Simulation summary

[r²SCAN] TlBiS2 [R-3m, no. 166]: lattice constant a = 4.121 Å, lattice constant c = 22.27 Å, density = 7.261 g/cm³, mean distance to the nearest neighbour = 2.937 Å, shortest distance from Tl to its first shell of neighbours = 3.205 Å, longest distance from Tl to its first shell of neighbours = 3.205 Å; vs measured: a = 4.15 Å (rhombohedral, hexagonal axes)
[r²SCAN] monoclinic Ag3VO4, (001) biaxial strain, ε = -2.25%: lattice constant a = 9.855 Å, lattice constant b = 4.873 Å, lattice constant c = 10.41 Å, density = 6.427 g/cm³, mean distance to the nearest neighbour = 1.907 Å, shortest distance from Ag to its first shell of neighbours = 2.161 Å; vs measured: Ag3VO4 (C2/c): a = 10.188, b = 4.975, c = 10.201 Å (single crystal, 153 K, single-crystal X-ray diffraction, on the paper's own axes)
[PBE] SrAl6ZrO12 [C2, no. 5], (100) biaxial strain, ε = -3%: lattice constant a = 10.63 Å, lattice constant b = 8.539 Å, lattice constant c = 5.817 Å, density = 3.683 g/cm³, mean distance to the nearest neighbour = 1.804 Å, shortest distance from Sr to its first shell of neighbours = 2.393 Å
[PBE] KRb3Ni2O4 [Amm2, no. 38], (001) biaxial strain, ε = -1.2%: lattice constant a = 5.863 Å, lattice constant b = 5.869 Å, lattice constant c = 13.16 Å, density = 3.497 g/cm³, mean distance to the nearest neighbour = 2.177 Å, shortest distance from O to its first shell of neighbours = 1.697 Å
[PBE] perovskite GdScO3: lattice constant a = 5.783 Å, lattice constant b = 8.024 Å, lattice constant c = 5.516 Å, density = 6.492 g/cm³, mean distance to the nearest neighbour = 2.143 Å, shortest distance from Gd to its first shell of neighbours = 2.270 Å; vs measured: a = 5.745, b = 7.931, c = 5.481 Å (orthorhombic perovskite, Pnma setting, powder X-ray diffraction, on the paper's own axes), density 6.638 g/cm³ (perovskite, from unit-cell volume)
[PBE] Fe7Sn4 [P-6m2, no. 187]: lattice constant a = 4.370 Å, lattice constant c = 10.41 Å, density = 8.352 g/cm³, mean distance to the nearest neighbour = 2.527 Å
[PBEsol] Sn2GeSiO8 [Cmmm, no. 65]: lattice constant a = 6.362 Å, lattice constant b = 6.491 Å, lattice constant c = 6.021 Å, density = 6.226 g/cm³, mean distance to the nearest neighbour = 1.865 Å, shortest distance from Sn to its first shell of neighbours = 2.025 Å
[PBE] trigonal Te [P3121, no. 152] (remark: doubtful): lattice constant a = 4.473 Å, mean distance to the nearest neighbour = 2.915 Å; vs measured: a = 4.457, c = 5.929 Å (hexagonal (A8), 293 K)
[PBEsol] MgSO4 [Cmcm], +1.6% uniaxial strain along [010]: lattice constant a = 5.156 Å, lattice constant b = 8.036 Å, lattice constant c = 6.463 Å, density = 2.985 g/cm³, mean distance to the nearest neighbour = 1.570 Å, shortest distance from O to its first shell of neighbours = 1.460 Å; vs measured: MgSO4 (Cmcm): a = 5.169, b = 7.868, c = 6.467 Å (4 K, diffraction, on the paper's own axes); unstrained MgSO4 (Cmcm): density 2.93 g/cm³
[PBEsol] Li4Fe4As3Bi [P4mm, no. 99], -1.6% [001] uniaxial strain: lattice constant a = 5.425 Å, lattice constant c = 6.120 Å, density = 6.315 g/cm³, mean distance to the nearest neighbour = 2.467 Å, shortest distance from Bi to its first shell of neighbours = 2.562 Å, longest distance from Bi to its first shell of neighbours = 2.749 Å
[PBE] RhCoAl2 [P4/mmm, no. 123]: lattice constant a = 2.940 Å, lattice constant c = 5.829 Å, density = 7.113 g/cm³, mean distance to the nearest neighbour = 2.517 Å
[PBEsol] Cd5ZnS6 [R3, no. 146], (0001) biaxial strain, ε = -1%: lattice constant a = 6.977 Å, lattice constant c = 20.07 Å, density = 4.826 g/cm³, mean distance to the nearest neighbour = 2.430 Å, shortest distance from Zn to its first shell of neighbours = 2.332 Å, longest distance from Zn to its first shell of neighbours = 2.345 Å
[PBE+U] CdMnGeO5 [C2/c, no. 15]: lattice constant a = 6.703 Å, lattice constant b = 8.794 Å, lattice constant c = 7.168 Å, β of the conventional cell = 115.0 °
[PBEsol] GeZr2O6 [Immm, no. 71], P = 4 GPa: lattice constant a = 3.502 Å, lattice constant b = 4.965 Å, lattice constant c = 10.50 Å, density = 6.386 g/cm³, mean distance to the nearest neighbour = 2.102 Å, mean distance from the Ge site to its 8 nearest neighbours = 2.090 Å
[r²SCAN] Ba2YPaO6 [Fm-3m, no. 225], P = 2.5 GPa: lattice constant a = 8.744 Å, density = 6.862 g/cm³, mean distance to the nearest neighbour = 2.350 Å; vs measured: Ba2YPaO6 (Fm-3m) at ambient pressure: a = 8.718 Å (X-ray powder camera)
[PBEsol] BaSiO3 [Amm2]: lattice constant a = 3.192 Å, lattice constant b = 6.334 Å, lattice constant c = 6.505 Å, density = 5.389 g/cm³, mean distance to the nearest neighbour = 1.863 Å, shortest distance from O to its first shell of neighbours = 1.620 Å; vs measured: BaSiO3 (P212121): density 4.4 g/cm³ (given as specific gravity)